crystal & symmetry & case & functional & remark & result & experiment \\
\hline
Th3P4-type Hf$_3$N$_4$ & - & - & HSE06 & - & shear modulus of a randomly oriented polycrystal 129 GPa; Young's modulus (isotropic average) 326 GPa; polycrystalline Poisson's ratio ν 0.259; C$_{11}$ 420 GPa; C$_{12}$ 127 GPa; C$_{13}$ 127 GPa & - \\
corundum-type Cr$_2$O$_3$ & - & lattice parameters and atomic positions from r2SCAN+U & B3LYP & - & theoretical minimum vertical gap between the valence and conduction bands 4.67 eV & Cr2O3 (corundum, R-3c): smallest direct gap 3.2 eV (film, 300 K, UV-Vis-IR absorption) \\
TeI4 & I41/amd & - & BLYP & it relaxed far from the starting structure & E$_f$ -0.12 eV per atom & TeI4 (phase not stated): formation enthalpy -45.18 kJ/mol (298.15 K, vapour pressure) \\
Gd$_2$CuO$_4$ & I4/mmm & - & BLYP & - & cell volume per atom 13.6 Å³ per atom & volume 12.85 Å³/atom (diffraction) \\
NaSi$_3$BO$_8$ & P$\bar{1}$ & - & revPBE+D3 & - & bulk elastic modulus 72 GPa & bulk modulus 68.7 GPa (triclinic feldspar, B ordered in T1o, high-pressure powder X-ray diffraction) \\
Rh$_2$TiSn & I4/mmm & - & LAK & - & cell volume per atom 16.2 Å³ per atom & - \\
C15 CePt$_2$ & - & - & r²SCAN, corrected for spin-orbit coupling & - & E$_f$ -1.11 eV per atom & - \\
FeOCl & Pmmn & - & BEEF-vdW & - & cell volume per atom 17.5 Å³ per atom & volume 16.47 Å³/atom (diffraction) \\
Ta$_4$AlC$_3$ MAX phase & - & - & revPBE+D3 & the same as without the splitting, since it is a metal in revPBE+D3 & frequency of the highest optical mode at Γ with LO–TO splitting 701 cm-1 & - \\
CdSnP$_2$ chalcopyrite & - & structure relaxed with r2SCAN+rVV10 & DD-r²SCANH with spin-orbit coupling & - & theoretical minimum vertical gap between the valence and conduction bands 1.26 eV & band gap 1.17 eV \\
AlB2-type ScB2 & P6/mmm & - & PBEsol & - & E$_f$ -0.89 eV per atom & formation enthalpy -307 kJ/mol (298 K, solute-solvent drop calorimetry) \\
marcasite FeTe2 & Pnnm & - & r²SCAN-L & - & cell volume per atom 21.4 Å³ per atom & volume 21.44 Å³/atom (diffraction) \\
K$_2$Mo$_3$O$_{10}$ & C2/c & - & PBE & - & high-frequency dielectric constant ε$_∞$ 3.09 & - \\
Ag7PbP3S12 & P21/c & - & OFR2 & - & cell volume per atom 21.2 Å³ per atom & volume 21.37 Å³/atom (293 K, diffraction) \\
CrOCl & Pmmn & - & vdW-DF3-opt2 & in its own antiferromagnetic order & magnetic moment per atom 0.00 μB per atom & - \\
Cs$_2$Hg$_6$S$_7$ & P4$_2$nm & structure relaxed with r2SCAN+rVV10 & PBE0 & - & theoretical minimum vertical gap between the valence and conduction bands 2.16 eV & band gap 1.64 eV (direct) \\
double perovskite Ba$_2$NiWO$_6$ & - & - & r²SCAN+rVV10 & - & longitudinal acoustic velocity (v$_L$) 5.74 km s⁻¹; v$_T$ 3.20 km s⁻¹; Debye temp. 450 K & - \\
vacancy-ordered double perovskite Cs2TeBr6 & Fm-3m & - & BEEF-vdW & - & cell volume per atom 41.7 Å³ per atom & volume 35.85 Å³/atom (diffraction) \\
rhombohedral perovskite CsGeCl$_3$ & - & - & HSE06 & - & E$_f$ -1.41 eV per atom & - \\
RbFeMo$_2$O$_8$ & P$\bar{3}$m1 & - & RPBE & in its own antiferromagnetic order & magnetic moment per atom 0.00 μB per atom & - \\
FeSb2O4 & P42/mbc & - & vdW-DF-cx & - & spin moment per Fe atom 3.40 Bohr magnetons & ordered moment 3.8 μB (for Fe, 4.2 K, neutron powder diffraction) \\
B2 RuAl & Pm$\bar{3}$m & - & AM05 & - & lattice parameter a 2.974 Å & a = 2.992 Å (diffraction) \\
zincblende ZnSe & - & structure from r2SCAN relaxation & G0W0 from r²SCAN, plus r²SCAN's shift by spin-orbit coupling & - & theoretical minimum vertical gap between the valence and conduction bands 2.64 eV & band gap 2.8 eV (0 K) \\
RbPSe6 & Pca21 & - & RPBE & it relaxed far from the starting structure & E$_f$ -0.33 eV per atom & - \\